Simulation summary

At the PBE level, monoclinic potassium barium vanadium sulfide KBaVS4 (#11) shows a cell volume per atom of 29.7 Å3/atom. According to r2SCANh, PbLu2ZnO5 (Imm2) has a net spin moment of 0.00 μB per atom. At the HSE06 level, cubic KBH4 (#225) shows a calculated smallest direct band-gap energy Eg,dir of 6.67 eV. At the PBE level, tetragonal AlAgSi2S6 (#122) shows a formation energy of -0.69 eV per atom. According to r²SCAN, orthorhombic lutetium iridium selenide LuIrSe3 (#62) has a formation energy of -1.05 eV per atom. At the r²SCAN level, RaAg2Cu2(CN)6 (Immm) shows a net spin moment of 0.00 μB per atom. At the r²SCAN level, rhombohedral ordered Rb0.5Na0.5RuO3 (#146) shows a cell volume per atom of 16.3 Å3/atom. According to r²SCAN, tetragonal intermetallic Ca12Ni2Zn3 (#139) has a formation energy of -0.07 eV per atom. According to r²SCAN, orthorhombic thorium manganese silicide ThMnSi (#62) has a net spin moment of 0.00 μB per atom. At the PBE level, tetragonal hafnium iron ruthenium germanide HfFeRu4Ge2 (#141) shows a net spin moment of 0.50 μB per atom. At the r²SCAN level, SrCoIO6 (P312) shows a net spin moment of 0.00 μB per atom. According to r²SCAN, Ti3P (Pnma) has a density ρ of 4.68 g/cm³, a cohesive energy of 5.25 eV per atom and a N(EF) of 0.969 per eV per atom. As measured, Ti3P (P42/n) has a density of 4.64 g/cm³ (X-ray). At the r²SCAN level, CsUTaO6 (Imma) shows a density ρ of 6.83 g/cm³, a decomposition energy ΔEd (compound minus competing phases) of -10 meV atom⁻¹ and a cohesive energy of 6.55 eV per atom. According to PBEsol+U+V (U and V by linear response), Cr2P2O7 (C2/m) has a highest PBEsol+U+V on-site magnetic moment of 3.14 μ_B. According to r²SCAN, trigonal europium magnesium nitride EuMg2N2 (#164) has a net spin moment of 1.40 μB per atom. At the r²SCAN level, rhombohedral lithium indium sulfide LiInS2 (#166) shows a cell volume per atom of 18.8 Å3/atom. As measured, LiInS2 (Pna21) has a volume of 22.43 Å³/atom (diffraction). According to r²SCAN, tetragonal europium cobalt iridium arsenide EuCoIrAs2 (#119) has a highest magnetic moment on any atom of 6.81 μ_B, a volume magnetization μ0M of 0.00 T, an absolute spin polarisation at the Fermi level of 0.0 % and an energy of the lowest non-ferromagnetic order relative to the ferromagnetic state of -27 meV per magnetic atom. At the r2SCAN+rVV10 level, orthorhombic potassium copper tantalum selenide KCu2TaSe4 (#40) shows a density ρ of 5.44 g/cm³, a decomposition energy ΔEd (compound minus competing phases) of -2 meV atom⁻¹ and a cohesive energy of 4.37 eV per atom. According to r2SCAN+rVV10, orthorhombic GeH3Cl (#36) has an E_latt of 44.6 kJ mol⁻¹. According to r²SCAN, rhombohedral titanium iron tin antimonide Ti2Fe4SnSb (#166) has a net spin moment of 0.00 μB per atom. According to r2SCAN+rVV10, orthorhombic cesium copper chloride CsCu2Cl3 (#63) has a density ρ of 4.11 g/cm³ and a cohesive energy of 3.37 eV per atom. At the r²SCAN level, tetragonal cobalt manganese sulfide CoMnS2 (#115) shows a density ρ of 3.77 g/cm³ and a cohesive energy of 4.26 eV per atom. According to r²SCAN, tetragonal sodium chromium arsenide Na2CrAs2 (#122) has a net spin moment of 0.40 μB per atom. According to r²SCAN, rock-salt HoTe has a density ρ of 8.51 g/cm³ and a N(EF) of 0.54 per eV per atom. At the r²SCAN level, rhombohedral titanium tungsten carbide TiW4C5 (#160) shows a formation energy of -0.32 eV per atom. At the r2SCAN with independent particles and HSE06's gap, at 775 nm level, tetragonal BiYO2I2 (#99) (gap: HSE06, wavelength: 775, thickness: 500) shows an index of refraction at λ = 775 nm (if hν is below the direct bandgap) of 2.46 and a Δn at 775 nm (for hν < direct Eg) of 0.181. At the r²SCAN level, monoclinic NeV2S4 (#12) shows a formation energy of -0.86 eV per atom. At the r²SCAN level, triclinic lithium copper chromium oxide Li2CuCr2O8 (#2) shows a cell volume per atom of 11.8 Å3/atom. At the HSE06 level, CrVO4-type TiPO4 shows a highest magnetic moment on any atom of 0.69 μ_B, a volume magnetization μ0M of 0.00 T and an energy of the lowest non-ferromagnetic order relative to the ferromagnetic state of -21 meV per magnetic atom. At the r2SCAN+rVV10 level, zero-dimensional perovskite SnCs4Br6 shows a formation energy of -1.74 eV per atom. At the r²SCAN level, tetragonal intermetallic RbRhHg4 (#123) shows a density ρ of 9.16 g/cm³, a decomposition energy ΔEd (compound minus competing phases) of 213 meV atom⁻¹, a cohesive energy of 1.32 eV per atom and a N(EF) of 0.46 per eV per atom. At the r2SCAN+rVV10 level, monoclinic KB3O5 (#14) shows a decomposition energy ΔEd (compound minus competing phases) of 26 meV atom⁻¹.